DFT results

| Formula | Space group | System | lab value | Method | Remark | Result |
|---|---|---|---|---|---|---|
| BaSrZrSnO6 | F-43m | +2% biaxial strain in the (001) plane | - | PBE | - | volume per atom 15.1 Å³ per atom |
| AlTaO4 | C2/m | -1% uniaxial strain along [010] | unstrained AlTaO4 (C2/m): volume 11.73 Å³/atom (diffraction) | PBE | - | volume per atom 12.0 Å³ per atom |
| IrCu2Al6 | I4/mmm | at 3 GPa | - | PW91 | - | volume per atom 16.2 Å³ per atom |
| Pd3AlPb2Br2 | Imm2 | at 3 GPa | - | LDA | - | theoretical electronic band gap 0.00 eV |
| In2Al5As5Sb2 | R3m | - | - | PET-OMat-S (machine-learned potential) | - | stiffness matrix element C44 26.82 GPa |
| cubic Laves phase NaAu2 | - | - | - | vdW-DF-cx | - | lowest zone-center optical phonon frequency (negative if imaginary) 49.69 cm^-1 |
| SrTiO3 | Amm2 | - | SrTiO3 (Pm-3m): volume 11.91 Å³/atom (diffraction) | PBE | - | volume per atom 12.3 Å³ per atom |
| ScTaPd2Si2 | R3m | - | - | BLYP | - | effective mass of electrons 1.10 m_e |
| HgCu2 | P-3m1 | - | - | LAK | doubtful | mean Fermi velocity ⟨v_F⟩ 10.31 10⁵ m/s |
| CaNaO2 | P4/mmm | - | - | PBE | doubtful | electronic density of states near the Fermi level (within about 0.4 eV) 1.070 states/eV per atom |
| cubic Cs2AgSbBr6 | - | - | - | r2SCAN | - | effective mass of electrons 0.28 m_e |
| Hf4Ni7Ge6 | Im-3m | +4.5% biaxial strain in the (001) plane, other dimensions held | - | PBEsol | - | electronic density of states near the Fermi level (within about 0.4 eV) 0.754 states/eV per atom; strain energy 60.33 meV/atom; average in-plane normal stress (+ tensile, − compressive) 13.87 GPa |